First-principles data

Q: What does PW91 give for In8GeSiO16 [P-1] (remark: doubtful: it includes the strain energy of another functional's geometry)?
A: The ΔE$_f$ is -1.58 eV atom⁻¹.

Q: What does LDA give for Na3AgO [Pm-3m]?
A: The ΔE$_f$ is -0.73 eV atom⁻¹.

Q: What does GGA-PBE give for tetragonal BaCaTi$_2$O$_6$ [I4mm, No. 107]?
A: The ΔE$_f$ is -3.09 eV atom⁻¹.

Task: estimate the PET-OMat-S (machine-learned potential) result for AuCu2Bi3 [P-3m1].
Answer: ΔE$_f$ 0.06 eV atom⁻¹

Task: estimate the GGA-PBEsol result for rhombohedral Sn$_3$Si$_4$Ge$_7$ [R3m, No. 160] (R3m ordering, 29% unlike pairs).
Answer: ΔE$_f$ 0.08 eV atom⁻¹

Q: What does PBE+D3(BJ) give for tetragonal Sn$_3$MgO$_4$ [P4mm, No. 99]?
A: The ΔE$_f$ is -1.59 eV atom⁻¹.

Q: What does GGA-PBEsol give for orthorhombic ordered Zr$_{0.5}$Hf$_{0.5}$S$_2$ [Cmmm, No. 65]?
A: The ΔE$_f$ is -1.48 eV atom⁻¹.

Task: estimate the SevenNet-l3i5 (machine-learned potential) result for hexagonal CoCu [P$\bar{6}$m2, No. 187].
Answer: ΔE$_f$ 0.12 eV atom⁻¹

Q: What does PBE+D3(BJ) give for LuAgH2F2 [R3m]?
A: The ΔE$_f$ is -1.58 eV atom⁻¹.

Task: estimate the GGA-PBE result for orthorhombic GaAl$_2$PAs$_2$ [Imm2, No. 44].
Answer: ΔE$_f$ -0.47 eV atom⁻¹

Task: estimate the GGA-PBE result for orthorhombic Ca$_4$Co$_5$AsP$_4$ [Cmcm, No. 63].
Answer: ΔE$_f$ -0.70 eV atom⁻¹

In the lab, Bi2SeTe2 (R-3m) shows a formation enthalpy of -101.6 kJ/mol (powder, 298 K, EMF of concentration cells).
Task: estimate the PBE+D3(BJ) result for monoclinic Bi$_2$SeTe$_2$ [Cm, No. 8].
Answer: ΔE$_f$ -0.21 eV atom⁻¹

Q: What does PBE+D3(BJ) give for Mo3ReS5Se3 [Pm]?
A: The ΔE$_f$ is -0.73 eV atom⁻¹.

Q: What does GGA-PBEsol give for GeSiC2 [P3m1] (P3m1 order with 38% unlike pairs)?
A: The ΔE$_f$ is 0.08 eV atom⁻¹.

Task: estimate the GGA-PBEsol result for tetragonal BaPbSn$_2$O$_6$ [I4mm, No. 107].
Answer: ΔE$_f$ -1.90 eV atom⁻¹

Q: What does PET-OMat-S (machine-learned potential) give for HfTa2C3 [Cmcm]?
A: The ΔE$_f$ is -0.79 eV atom⁻¹.

Q: What does PW91 give for hexagonal Li$_2$MgPb [P6$_3$/mmc, No. 194]?
A: The ΔE$_f$ is -0.24 eV atom⁻¹.

Task: estimate the r²SCAN result for orthorhombic Ti$_3$Ni$_3$Ga$_2$B [Amm2, No. 38] (remark: doubtful: it includes the strain energy of another functional's geometry).
Answer: ΔE$_f$ -0.36 eV atom⁻¹

Q: What does MACE-MPA-0 (machine-learned potential) give for Hf3V2N5 [Immm]?
A: The ΔE$_f$ is -1.49 eV atom⁻¹.

Experimentally, WC (P-6m2) has a formation enthalpy of -38 kJ/mol (298 K).
Task: estimate the PET-OMat-S (machine-learned potential) result for hexagonal tungsten monocarbide [P6$_3$mc, No. 186].
Answer: ΔE$_f$ 0.48 eV atom⁻¹

Q: What does GGA-PBEsol give for rhombohedral ordered SnSe$_{0.5}$Te$_{0.5}$ [R$\bar{3}$m, No. 166]?
A: The ΔE$_f$ is -0.36 eV atom⁻¹.

Q: What does WC give for orthorhombic MgVO$_3$ [Cmcm, No. 63] (remark: doubtful: it includes the strain energy of another functional's geometry)?
A: The ΔE$_f$ is -2.58 eV atom⁻¹.

Q: What does GGA-PBE give for orthorhombic Sm$_2$Ni$_3$Si$_5$ [Ibam, No. 72]?
A: The ΔE$_f$ is -0.79 eV atom⁻¹.

Task: estimate the SevenNet-0 (machine-learned potential) result for BaSrZr2O6 [Cmmm].
Answer: ΔE$_f$ -3.25 eV atom⁻¹

Q: What does r²SCAN give for ordered In0.5Ga0.5AlO3 [Cm] (remark: doubtful: it includes the strain energy of another functional's geometry)?
A: The ΔE$_f$ is -2.58 eV atom⁻¹.

Q: What does LDA give for Sn3Si5 [Pm] (remark: doubtful: it includes the strain energy of another functional's geometry)?
A: The ΔE$_f$ is 0.14 eV atom⁻¹.

Task: estimate the GGA-PBE result for tetragonal SnZn$_2$PAs [P4mm, No. 99].
Answer: ΔE$_f$ 0.02 eV atom⁻¹

Task: estimate the MACE-MPA-0 (machine-learned potential) result for tetragonal In$_3$AsSb$_2$ [I$\bar{4}$m2, No. 119].
Answer: ΔE$_f$ -0.15 eV atom⁻¹

Q: What does GGA-PBEsol give for rhombohedral HfVO$_4$ [R$\bar{3}$m, No. 166]?
A: The ΔE$_f$ is -2.84 eV atom⁻¹.

Q: What does LDA give for trigonal TaTi$_5$C$_4$Si$_2$ [P$\bar{3}$m1, No. 164]?
A: The ΔE$_f$ is -0.91 eV atom⁻¹.

Task: estimate the r²SCAN result for Sn2Zn2Se3Te [P4/mmm].
Answer: ΔE$_f$ -0.33 eV atom⁻¹

Q: What does LDA give for trigonal Fe$_3$CoPtNi [P3m1, No. 156]?
A: The ΔE$_f$ is -0.01 eV atom⁻¹.